Computed values

HSE06 hybrid DFT gives Sr4Li3AgAs4 (space group No. 44) a calculated band-gap energy of 1.46 eV. HSE06 hybrid DFT predicts that ZnCdSn2P3As (space group No. 1) has a calculated band-gap energy of 1.16 eV. PET-OMat-S (machine-learned potential) gives Y2Ga2AlN5 (space group No. 166) an atomic volume of 11.5 Å³/atom. PET-OMAD-S+D3(BJ) (machine-learned potential) gives Hf2SnSSe5 (space group No. 156) (+2.4% uniaxial strain along [11-20], other dimensions held) a strain energy of 4.577 meV per atom and a stress along the uniaxial loading direction (positive for tension) of 2.633 GPa. PET-OMat-S (machine-learned potential) predicts that BaMoO4 (space group No. 141) has a K_0 of 49 GPa. In the lab, BaMoO4 (scheelite, I41/a) shows a bulk modulus of 56 GPa (high-pressure synchrotron powder X-ray diffraction). DFT-LDA predicts that Zr3AlC (space group No. 221) has a density of states within about 0.2 eV of the Fermi energy of 0.438 states/eV per atom. GAM predicts that PbTe (space group No. 194) (+1.6% uniaxial strain along [11-20], other dimensions held) has a calculated band-gap energy of 0.19 eV. Experiment gives unstrained PbTe (rock salt, Fm-3m) a band gap of 0.19 eV (4 K, earlier experiment). DFT (PBEsol) gives YZrZn4 (space group No. 216) a lowest zone-center optical phonon frequency (negative if imaginary) of 108.7 cm-1. HSE06 hybrid DFT gives Ba2MnTeO6 (space group No. 225) (-0.75% biaxial strain in the (001) plane) (remark: not the ground state) a net magnetization of 0.50 μB per atom. vdW-DF-cx gives LaAu2Zn2 (space group No. 139) a calculated band-gap energy of 0.00 eV. DFT-LDA predicts that W2Nb (space group No. 63) (+1.2% biaxial strain in the (100) plane) has an atomic volume of 16.2 Å³/atom. DFT-LDA predicts that Ca3PbF8 (space group No. 221) has a calculated lowest direct band-gap energy E_dir of 5.412 eV. PET-MAD-S 1.6 (machine-learned potential) predicts that CdZnSn (space group No. 186) has a polycrystalline shear modulus in the Voigt-Reuss-Hill approximation of 12.94 GPa, a polycrystalline Young's modulus (Hill) of 35.95 GPa, a single-crystal elastic constant C11 of 76.69 GPa, a single-crystal elastic constant C12 of 55.51 GPa, a single-crystal elastic constant C13 of 37.57 GPa and a single-crystal elastic constant C33 of 73.24 GPa. SevenNet-l3i5 (machine-learned potential) predicts that Sr2SnO2Se2 (space group No. 12) has a K_0 of 43 GPa. HSE06 hybrid DFT gives Hf2SnO6 (space group No. 162) a volumetric mass density of 8.698 g/cm³, an average nearest-neighbour interatomic distance of 2.084 Å, an a-axis lattice constant of 5.324 Å, a lattice parameter c of 4.446 Å and a mean separation ⟨d⟩ between hafnium and its 6 closest neighbors of 2.082 Å. PET-OMat-S (machine-learned potential) predicts that NbNiPt (space group No. 15) has an atomic volume of 14.8 Å³/atom. r²SCAN+rVV10 gives tetradymite-type Sb2SeTe2 (+2.25% shear strain between [1-100] and [0001]) a calculated band-gap energy of 0.15 eV. When unstrained Sb2SeTe2 (R-3m) is measured, the band gap is 0.34 eV (296 K, optical transmission). GLLB-SC predicts that ScInW2N6 (space group No. 6) has a calculated lowest direct band-gap energy E_dir of 2.896 eV. rMS-RPBEl predicts that MgZnPbSnS4 (space group No. 10) (remark: doubtful: it includes the strain energy of another functional's geometry) has an alloy formation enthalpy from the P2/m parent compounds Mg2PbSnS4 and Zn2PbSnS4 of 5.806 meV per atom. DFT (PBEsol) predicts that Si7C (space group Amm2) (-3% biaxial strain in the (010) plane, other dimensions held) has an average nearest-neighbour interatomic distance of 2.102 Å, a shortest Si nearest-neighbour distance of 1.950 Å and a longest center-to-vertex distance in the Si coordination polyhedron of 2.338 Å. HSE06 hybrid DFT gives BaPd (space group R-3m) (remark: doubtful) a lowest zone-center optical phonon frequency (negative if imaginary) of 46.68 cm-1. r2SCAN meta-GGA gives TlBiTe2 (space group No. 160) a volumetric mass density of 7.667 g/cm³, an average nearest-neighbour interatomic distance of 3.215 Å, an a-axis lattice constant of 4.495 Å, a lattice parameter c of 24.83 Å and an average distance from the Tl site to its 6 nearest neighbors of 3.490 Å. As measured, TlBiTe2 (R-3m) has a density of 8.06 g/cm³. MACE-MPA-0+D3(BJ) (machine-learned potential) predicts that ScZrTaO6 (space group No. 102) (+2.4% biaxial strain in the (001) plane) has a lowest zone-center optical phonon frequency (negative if imaginary) of 47.61 cm-1. DFT (PBEsol) predicts that Ga4NP2Sb (space group No. 160) has a lowest zone-center optical phonon frequency (negative if imaginary) of 38.38 cm-1. r2SCAN meta-GGA gives Mg4Zn2S4TeSe (space group Cm) a volumetric mass density of 3.285 g/cm³, an average nearest-neighbour interatomic distance of 2.419 Å, an a-axis lattice constant of 7.070 Å, a b-axis lattice constant of 12.10 Å, a lattice parameter c of 6.649 Å and an angle β between the conventional lattice vectors a and c of 90.18 deg. rMS-RPBEl predicts that AgAlSeS (space group I212121) (remark: doubtful) has an orientationally averaged effective hole mass (harmonic average) of 1.168 mₑ. HSE06 hybrid DFT gives K2IClF2 (space group No. 107) a calculated band-gap energy of 2.70 eV. DFT (PBEsol) predicts that MgCuO2 (space group No. 67) has an atomic volume of 9.4 Å³/atom. r2SCAN meta-GGA predicts that Cu2AlInSeSTe2 (space group No. 1) has a formation energy of -0.53 eV atom⁻¹. r²SCANh predicts that Ga3NPAs (space group No. 44) (on the lattice of Al3NPAs) has a calculated band-gap energy of 0.80 eV. r2SCAN meta-GGA predicts that Zr4Ta4SiGe3 (space group No. 107) has an atomic volume of 18.5 Å³/atom. GLLB-SC predicts that B1 MgSe (-2.25% uniaxial strain along [111], other dimensions held) has a calculated band-gap energy of 3.73 eV. Experimentally, unstrained MgSe (zinc blende, F-43m) has a band gap of 4.05 eV (300 K).